Simulation summary

Q: What does WC give for YPd2In3 in P6/mmm?
A: The calculated band gap is 0.00 eV.

Task: estimate the PET-MAD-S 1.6 (machine-learned potential) result for Cd9Li in Pmmm.
Answer: lowest optical phonon at the zone centre (negative if imaginary) 20.97 cm⁻¹

Task: estimate the r2SCAN meta-GGA result for γ-magnesium hydride in Pbcn.
Answer: mean electron effective mass 0.53 m_e

Task: estimate the PET-OMat-S (machine-learned potential) result for Ga2Al5Bi7 in R3m.
Answer: volume 33.7 Å³/atom

Q: What does MACE-MPA-0 (machine-learned potential) give for IrRu4Ag in P3m1?
A: The lowest optical phonon at the zone centre (negative if imaginary) is 53.31 cm⁻¹.

Task: estimate the HSE06 hybrid DFT result for RuMn in P4/mmm (remark: doubtful: it relaxed to a cell whose proportions differ from the given one's by over 8%).
Answer: density of states within about 0.4 eV of the Fermi level 0.505 states/eV per atom, spin polarisation near the Fermi level -16.28 %, shear modulus (Hill average) 43.27 GPa, Young's modulus (Hill average) 117.8 GPa, largest spin moment on one atom 4.364 μB and Poisson's ratio (Hill average) 0.361

Q: What does vdW-DF2 give for phosphorus in R-3m (+2.4% uniaxial strain along [0001])?
A: The energy relative to the unstrained cell is 0.746 meV/atom and the uniaxial stress, positive in tension is 0.343 GPa.

Task: estimate the r2SCAN meta-GGA result for ordered Cd0.4Zn0.6S0.4Te0.6 in R3m (+2% biaxial strain in the (0001) plane).
Answer: calculated band gap 0.61 eV

Task: estimate the HSE06 hybrid DFT result for Sc3CoAg2 in Cmmm.
Answer: density of states within about 0.4 eV of the Fermi level 0.550 states/eV per atom

Task: estimate the r2SCAN meta-GGA result for CsMg3CdAs3 in Pmm2.
Answer: bulk modulus 30 GPa

Task: estimate the DFT (PBEsol) result for FeCoCd in P3m1.
Answer: density 9.321 g/cm³, mean distance to the nearest neighbour 2.541 Å, lattice constant a 4.215 Å, lattice constant c 5.262 Å and mean distance from the Cd site to its 14 nearest neighbours 2.777 Å

Task: estimate the HSE06 hybrid DFT result for yttrium oxytelluride in I4/mmm.
Answer: mean electron effective mass 1.35 m_e

Q: What does DFT (PBEsol) give for Li4NCl in R-3m (+1.5% biaxial strain in the (10-10) plane)?
A: The strain normal to the (10-10) plane is -0.595 %.

Task: estimate the SevenNet-0 (machine-learned potential) result for MnAu3Mg in P2_1/m.
Answer: lowest optical phonon at the zone centre (negative if imaginary) 31.90 cm⁻¹

Task: estimate the r2SCAN0 result for Cu2CdSnSe3Te in Aem2 (remark: doubtful: it includes the strain energy of another functional's geometry).
Answer: energy relative to the Cm order 0.835 meV/atom

Q: What does vdW-DF2 give for Pb2CoPO6 in Fm-3m?
A: The calculated band gap is 0.00 eV.

Task: estimate the DFT (PBEsol) result for RbBe4As3 in P4/mmm (on the lattice of CsBe4As3).
Answer: elastic constant C33 61.91 GPa, elastic constant C44 20.91 GPa, Poisson's ratio (Hill average) 0.213, longitudinal speed of sound in a polycrystal 4.465 km/s, transverse speed of sound in a polycrystal 2.697 km/s and elastic Debye temperature 336.8 K

Task: estimate the WC result for BaZn2Bi2 in P-3m1.
Answer: density of states within about 0.2 eV of the Fermi level 0.092 states/eV per atom

Q: What does DFT-LDA give for gold trichloride in P2_1/c (at 2 GPa) (remark: doubtful)?
A: The hole mass (harmonic mean over directions) is 2.054 m_e.

Q: What does DFT-LDA give for CaAgAs in P-6m2?
A: The formation energy is -0.72 eV/atom.

Task: estimate the optB88-vdW result for NiPtSi4 in P2_12_12.
Answer: volume 15.3 Å³/atom

Q: What does SCAN+rVV10 give for antimony tritelluride in P-3m1 (+3% uniaxial strain along [1-100])?
A: The volume is 33.7 Å³/atom.
Experimentally, unstrained Sb2Te3 (R-3m) has a volume of 31.24 Å³/atom (diffraction).

Task: estimate the EAM (force field) result for Pd5Cu3 in C2/m.
Answer: volume 14.0 Å³/atom

Q: What does OFR2 give for Ba2MgSeO6 in Fm-3m?
A: The mean electron effective mass is 0.29 m_e.

Q: What does PET-MAD-S 1.6 (machine-learned potential) give for GaBPAs in R3m (+2.4% biaxial strain in the (0001) plane, other dimensions held)?
A: The energy relative to the unstrained cell is 14.63 meV/atom and the mean in-plane stress, positive in tension is 5.438 GPa.

Task: estimate the SCAN+rVV10 result for MnTiZr6 in P-6m2.
Answer: density of states within about 0.2 eV of the Fermi level 0.997 states/eV per atom, spin polarisation near the Fermi level 29.67 % and largest spin moment on one atom 3.995 μB

Task: estimate the PET-OMat-S (machine-learned potential) result for ordered SnS1.5Se0.25Te0.25 in R3m.
Answer: lowest optical phonon at the zone centre (negative if imaginary) 59.66 cm⁻¹

Task: estimate the r2SCAN meta-GGA result for CaAu2Se4 in I4_1/a (at 1 GPa).
Answer: median energy of the optical transitions 2.662 eV

Task: estimate the HSE06 hybrid DFT result for Rb2PdH6 in Fm-3m.
Answer: lattice constant a 8.580 Å, density 2.980 g/cm³, mean distance to the nearest neighbour 1.947 Å, shortest distance from Pd to its first shell of neighbours 1.624 Å and longest distance from Pd to its first shell of neighbours 1.624 Å

Q: What does DFT (PBEsol) give for Sc6HfGeN in F-43m?
A: The volume is 19.4 Å³/atom.

Task: estimate the r2SCAN meta-GGA result for ordered Ge0.5Sn0.25Si0.25O2 in Pmmm (-2% uniaxial strain along [001]).
Answer: lattice constant a 2.934 Å, lattice constant b 6.238 Å, lattice constant c 6.233 Å, density 6.114 g/cm³, mean distance to the nearest neighbour 1.854 Å and shortest distance from O to its first shell of neighbours 1.743 Å

Q: What does MACE-MPA-0 (machine-learned potential) give for W3MoMn8 in P3m1?
A: The bulk modulus is 220 GPa.